DFT results

When Ga2InBP4 (P-42m) is calculated with DFT (r2SCAN), the density is 4.241 g/cm³, the mean distance to the nearest neighbour is 2.193 Å, the lattice constant a is 5.379 Å, the lattice constant c is 5.264 Å and the mean distance from the B site to its 4 nearest neighbours is 2.065 Å.
When Zr6Ag7F31 (R-3) (uniaxial strain ε = -0.5% along [11-20]) is calculated with DFT (PBEsol), the energy relative to the unstrained cell is 0.078 meV/atom and the uniaxial stress, positive in tension is -0.400 GPa.
We ran hybrid DFT (HSE06) on CoCs2SeSF (Cm) and found that its volume is 23.3 Å³/atom.
We ran DFT (PBEsol) on Al2Au5Y (I4/mmm) and found that its density of states within about 0.2 eV of the Fermi level is 0.400 states/eV per atom.
We ran DFT (PBEsol) on AuCs5O2Te (P4/mmm) (uniaxial strain ε = +1.5% along [001]) (remark: doubtful) and found that its electron effective mass is 0.56 m_e.
We ran SevenNet-0 (machine-learned potential) on WNb3Hf2N6 (Amm2) (remark: without LO-TO splitting) and found that its highest zone-center phonon is 579 cm-1.
We ran TM on GeTeSe (P-3m1) and found that its density of states within about 0.4 eV of the Fermi level is 0.513 states/eV per atom.
We ran HISS on CrAl3 (I4/mmm) (remark: not the ground state) and found that its volume is 15.3 Å³/atom.
We ran DFT (r2SCAN) on WMnFeAl (F-43m) and found that its lowest optical phonon at the zone centre (negative if imaginary) is 194.9 cm⁻¹.
We ran DFT (r2SCAN) on NaRb4I5 (Immm) and found that its volume is 47.3 Å³/atom.
We ran r2SCAN-L on 1T-germanium disulfide (remark: doubtful: it includes the strain energy of another functional's geometry) and found that its energy relative to the P3121 structure is 41.25 meV/atom.
When AgBr4 (C2/m) is calculated with rev-vdW-DF2 (remark: doubtful), the density of states within about 0.2 eV of the Fermi level is 0.532 states/eV per atom.
Measurements on Na2O (α, cubic) find a formation enthalpy of -418 kJ/mol (298 K). When Na2O (Pnma) is calculated with AM05 (remark: doubtful: it includes the strain energy of another functional's geometry), the formation energy is -1.17 eV/atom.
When AgCu3Au3 (I4mm) is calculated with DFT (r2SCAN), the volume is 14.9 Å³/atom.
When RuPdCaGe2 (I-4m2) is calculated with DFT (PBEsol), the lattice constant a is 4.128 Å, the lattice constant c is 10.47 Å, the density is 7.316 g/cm³ and the mean distance to the nearest neighbour is 2.599 Å.
When RhV7 (I4/mmm) (-1% isotropic strain within the (001) plane) is calculated with LAK (remark: doubtful: the average over energy may be far from the value at the Fermi level itself, and can even change the other way), the density of states within about 0.2 eV of the Fermi level is 0.861 states/eV per atom.
When scheelite-type lutetium orthovanadate ([001]–[100] shear strain: +2.25%) is calculated with DFT (r2SCAN), the electron effective mass is 2.26 m_e.
We ran hybrid DFT (HSE06) on In2YKCl6 (R3) ([1-100]–[0001] shear strain: +4.5%) and found that its calculated smallest direct gap is 4.757 eV, its energy relative to the unstrained cell is 1.193 meV/atom and its shear stress is 0.235 GPa.
We ran DFT (r2SCAN) on CoCaGe (P4/nmm) and found that its lattice constant a is 4.026 Å, its lattice constant c is 6.905 Å, its density is 5.093 g/cm³, its mean distance to the nearest neighbour is 2.580 Å, its shortest distance from Ge to its first shell of neighbours is 2.377 Å and its longest distance from Ge to its first shell of neighbours is 2.377 Å.
We ran SevenNet-l3i5 (machine-learned potential) on La2GaTe (R-3m) (remark: doubtful: it relaxed to a cell whose proportions differ from the given one's by over 8%) and found that its bulk modulus is 45 GPa.
Experimentally, CS14 (R-3m) at ambient pressure has a volume of 25.30 Å³/atom (diffraction). When CS14 (R-3m) (at 8 GPa) is calculated with rVV10, the volume is 19.5 Å³/atom.
When NbLa4As2Te (P2/m) (in the La4SbAs2Te lattice) is calculated with DFT (PBEsol), the bulk modulus is 51 GPa.
We ran DFT (PBEsol) on Zn3Cd3S2Se4 (Pm) (+1.6% isotropic strain within the (001) plane) and found that its calculated smallest direct gap is 0.692 eV.
When C8H24Cl2AuN4O8 (P-1) is calculated with DFT (PBEsol) (remark: doubtful: it includes the strain energy of another functional's geometry), the formation energy is -0.18 eV/atom.